First-principles data

Within SCAN, TiCoCuSn (F-43m) is found to have a formation energy of -0.26 eV per atom.
dilithium peroxide (#12) was studied in GW (G0W0@r2SCAN), where its theoretical smallest valence-to-conduction band gap at the same k-point equals 6.657 eV. In experiments on LiO (P63/mmc), the optical gap is 3.0 eV (powder, 295 K, UV/Vis diffuse reflectance).
TaNb5Co2 (I4/mmm) was studied in PET-OMat-S (machine-learned potential), where its C44 equals 39.97 GPa, its Voigt-Reuss-Hill Poisson ratio ν_VRH equals 0.396, its aggregate compressional wave velocity V_P equals 4.925 km/s, its polycrystalline transverse sound velocity equals 2.047 km/s and its Debye temperature from elastic constants equals 271.0 K.
InV3 (#223) (pressurized to 6 GPa) was studied in SG4 (remark: without LO-TO splitting), where its maximum zone-center phonon frequency (no LO-TO splitting) equals 265 cm^-1.
BaC2 (C2/c) was studied in TASK, where its theoretical bandgap equals 2.97 eV.
Ag3CuAl4 (P4/mmm) was studied in optB86b-vdW+SOC, where its N(E) within ~0.2 eV of E_F equals 0.369 states/eV per atom.
Cd2PbTe3 (#9) was studied in HISS+SOC, where its theoretical smallest valence-to-conduction band gap at the same k-point equals 1.860 eV and its harmonic mean of the directional hole effective masses equals 0.578 m_e.
Within DFT-r2SCAN, Ru2ZrSi (#225) is found to have a Voigt–Reuss–Hill shear modulus of 112.7 GPa, a modulus of elasticity (Hill average) of 291.9 GPa, a C11 of 427.3 GPa, a C12 of 141.7 GPa and a C44 of 96.18 GPa.